Calculated properties

| Formula | Symmetry | Case | Functional | Remark | Result | experimental value |
|---|---|---|---|---|---|---|
| cubic CoIn | Pm-3m, #221 | - | LDA | - | C12 147.0 GPa; C44 96.51 GPa; highest spin moment of any atom 0.335 μB; Poisson's ratio (Voigt–Reuss–Hill average) 0.345; polycrystalline longitudinal sound velocity 4.859 km s⁻¹; polycrystalline transverse sound velocity 2.365 km s⁻¹ | - |
| trigonal C4SiTaTi2 | P3m1, #156 | - | LDA | - | N(E) within ~0.2 eV of E_F 0.300 states/eV per atom | - |
| trigonal F6K2Re | P-3m1, #164 | - | AM05 | - | highest spin moment of any atom 2.296 μB | - |
| SnGaCl5 | Immm | - | PBEsol | - | hole conductivity effective mass (directional harmonic mean) 0.582 m0 | - |
| β-O | R-3m, #166 | pressurized to 1 GPa | r2SCAN+D3(BJ) | - | net magnetic moment μ 1.00 μB/atom | - |
| α-MoTe2 | - | - | r2SCAN+rVV10 | - | average volume per atom 25.7 A^3/atom | volume = 24.96 Å³/atom (diffraction) |
| cubic GaMn3 | Fm-3m, #225 | +1% (111) biaxial strain | PBEsol | - | N(E) within ~0.2 eV of E_F 1.104 states/eV per atom; ⟨v_F⟩ 1.503 10⁵ m/s; highest spin moment of any atom 2.683 μB; magnetocrystalline anisotropy per atom (positive favours an easy axis over an easy plane) -0.005 meV per atom; MCA energy density (+ easy axis, − easy plane) -0.061 MJ/m³; orbital magnetic moment of the most magnetic element 0.024 μB | unstrained GaMn3 (D0_22, I4/mmm): magnetic anisotropy constant = 1 MJ/m³ (298 K); unstrained GaMn3 (I4/mmm): ordered moment = 3 μB (powder, for Mn, neutron diffraction) |
| trigonal HfSe6SnZr | P3m1, #156 | - | r2SCAN | doubtful: it includes the strain energy of another functional's geometry | formation energy from the elements -1.19 eV per atom | - |